Calculated properties

compound  symmetry  case  functional  remark  result  observed
Cd12Se9Te2S  Cm, monoclinic  -  HSE06@PBE  -  computed band-gap energy 1.29 eV  -
Ti2VN3  I4/mmm  -  vdW-DF  -  volume 9.7 Å³ per atom  -
A15 Zr3Sn  -  Zr_Sn⁰ center, 32-atom cell, Zr-rich  r2SCAN+rVV10  doubtful: it includes the strain energy of another functional's geometry  ΔEf -0.15 eV  -
ordered Ga0.2Al0.8P  I-4m2, tetragonal  (100) slab, 7.8 Å film  DFT-PBE  -  E_vac − E_CBM 4.29 eV  -
W2MoN3  P3m1, trigonal  -  PET-OMat-S (machine-learned potential)  -  Hill shear modulus 73.48 GPa; isotropic Young's modulus in the Voigt–Reuss–Hill (VRH) scheme 203.0 GPa; single-crystal elastic constant C11 357.0 GPa; single-crystal elastic constant C12 225.4 GPa; single-crystal elastic constant C13 202.2 GPa; single-crystal elastic constant C33 660.1 GPa  -
SnSSe  -  v_Sn⁰ center (next to 2 S and 4 Se) in a sheet, 27-atom cell, from the pure elements  PET-OMat-S (machine-learned potential)  -  ΔEf 3.47 eV  -
hexagonal HfB2  -  N_B center, under +1.6% of biaxial strain in the (0001) plane, 1 in 16  MACE-MPA-0 (machine-learned potential)  -  substitutional energy 2.31 eV  -
ordered CdSe0.5Te0.5  R3m, rhombohedral  S_Se center, 1 in 7  DFT-r2SCAN  -  unit cell dimension a 4.476 Å; unit cell dimension c 21.93 Å; average of the 4 shortest interatomic distances from the doping site 2.599 Å; relative variation of the volume per atom -0.861 %  -
Cd2HgTe3  I-4m2, tetragonal  (100) slab, 4.7 Å film  r2SCAN+D4  -  E_vac − E_CBM 3.78 eV  -
ordered Mg0.2Zn0.8S0.2Se0.8  Cm, monoclinic  I_Se center (site 3 of 4), 1 in 12  DFT-PBE  doubtful  substitutional energy 1.93 eV  -
ordered Mg0.5Zn0.5Se  P3m1, trigonal  (11-20) slab, 6.1 Å film  DFT-PBEsol  -  ionization potential 5.97 eV  -
Sc2In2AlN5  C2/m  -  DFT-r2SCAN  -  computed band-gap energy 1.96 eV  -
ordered Sn0.5Ge0.5O2  P-421m, tetragonal  (100) slab, 4.6 Å film  DFT (LDA)  -  E_vac − E_CBM 6.06 eV  -
TiPtSe3Te  Cm  -  PET-OMAD-S (machine-learned potential)  doubtful: it includes the strain energy of another functional's geometry  formation energy from the elements -0.68 eV per atom  -
rock-salt LaSe  Fm-3m, cubic  (110) slab, 17.0 Å film  r2SCAN+D3(BJ)  -  surface energy γ 1.17 J/m^2  -
Mg2TiGeO6  R3, rhombohedral  Mg_Ti⁰ center, 40-atom cell, from the pure elements  optB86b-vdW  doubtful: it includes the strain energy of another functional's geometry  ΔEf 6.31 eV  -
GaAl2  I4/mmm, tetragonal  (001) slab, 11.7 Å film  PET-OMat-S (machine-learned potential)  -  surface energy γ 0.84 J/m^2  -
AgInI2  I4/mcm, tetragonal  -  DFT-r2SCAN  doubtful: it includes the strain energy of another functional's geometry  formation energy from the elements -0.51 eV per atom  -
InGa5P6  Cm, monoclinic  In_P⁰ center (site 1 of 4), 36-atom cell, from the pure elements  DFT-PBEsol  -  ΔEf 3.13 eV  -
body-centered cubic V  -  (110) slab, 8.4 Å film  DFT-PBEsol  -  average nearest-neighbor distance 2.457 Å; extent of the slab's atomic coordinates along the surface normal 6.024 Å; min. internuclear distance 2.457 Å  -
IrCoAl2  Fm-3m, cubic  (110) slab, 4.1 Å film  DFT (LDA)  doubtful: it includes the strain energy of another functional's geometry  surface energy γ 2.74 J/m^2  -
alpha-LiGaO2  -  (11-20) slab, 8.7 Å film  DFT-PBEsol  -  computed band-gap energy 2.76 eV  bulk LiGaO2 (Pna21): band gap 5.6 eV (powder, optical band gap)
Sc2AsPO8  I-4m2, tetragonal  -  SevenNet-l3i5 (machine-learned potential)  -  formation energy from the elements -2.56 eV per atom  -
rutile SnO2  -  (001) slab, 4.9 Å film  r2SCAN+rVV10  doubtful: it includes the strain energy of another functional's geometry  surface energy γ 2.58 J/m^2  -